Simulation summary

With r2SCAN meta-GGA, we obtain for C(O) in monoclinic hafnium oxide (No. 14) (O site in a shell of 3 Hf, mean radius 2.08 Å, charge states +4 and +3 with net moments of 0 μB and 1 μB respectively, the +3 state being metastable) (remark: it has rearranged away from the named sites; the host also self-traps holes; such energies were too low in their lab check) a vertical emission energy for radiative capture of a hole by the defect in charge state +3 of 0.71 eV and a vertical photoionization energy for hole emission from charge state +4 of 3.19 eV.
Calculations on an O atom (neighbours Ga at 1.81 Å (which has 4 O), Zn at 1.91 Å (4 O), Zn at 1.93 Å (4 O); 3.76 Å from the defect) at an O vacancy (charge 0; the missing O was bonded to 2 Ga and 1 Zn; nearest metals Ga at 1.6 Å, Ga at 1.6 Å, Zn at 2.9 Å, Zn at 3.4 Å and Zn at 3.4 Å) in a-Ga-Zn-O (cation ratio Ga:Zn = 1:2) with r²SCAN ΔSCF (remark: not checked against measurements; a learned potential made the glass; includes a lasting rearrangement of the glass) yield an oxygen 1s core-level binding energy minus its mean value in the film without defects of 0.14 eV.
Calculations on tetrakis(dimethylamido)hafnium adsorbed on a full inhibitor layer of aniline (bound by aniline → C6H6N* + ½ H2; 4.5 per nm²), less one molecule per cell, on clean TiN(100) (lateral cell area: 1.78 nm²) with optB88-vdW//r²SCAN+rVV10 (remark: not checked against measurements) yield a ΔE_ads for the molecularly adsorbed state (negative = stable) of -0.90 eV.
With rev-vdW-DF2, we obtain for the reaction Co(tmeda)(C2H5)Cl* → Co(tmeda)Cl* + C2H5* on Al/Co-terminated CoAl(110) (tmeda: tetramethylethylenediamine) (remark: this method puts whole depositions too far uphill; the program warned about an electronic state) a surface reaction energy ΔE, each adsorbate in its own cell of -0.96 eV.
With scalar-relativistic MP2, we obtain for an isolated system of one neutral ruthenium atom and one neutral barium atom (lowest-energy state found, with respect to the isolated atoms) (remark: not checked against measurements) an E_int at R = 1.5 Å of 20.78 eV.
Calculations on an isolated pair of neutral Na and Si atoms (lowest electronic state found, relative to the separate atoms) with scalar-relativistic CCSD(T) (remark: not checked against measurements) yield an E_int at R = 0.1 Å of 11452.1 eV, an E_int at R = 0.125 Å of 8043.7 eV, an E_int at R = 0.15 Å of 5944.7 eV, an E_int at R = 0.2 Å of 3536.2 eV, an E_int at R = 0.25 Å of 2235.1 eV and an E_int at R = 0.3 Å of 1479.7 eV.
Calculations on a single interstitial Mo atom in a-Ti35Al15N50 (relaxed from the largest voids, site-averaged) with r2SCAN meta-GGA (remark: a learned potential made the glass) yield a Bader charge of Mo at its equilibrium site of 0.94 e, a Mo Bader volume at the local minimum of 15.1 Å3, a Mo magmom, relaxed site of 0.1 μ_B and a nearest-neighbor distance of Mo in the relaxed structure of 2.07 Å.
With DFT (PBEsol), we obtain for C15 TiCr2 an a of 6.7785 Å. Experiment gives it a = 6.943 Å.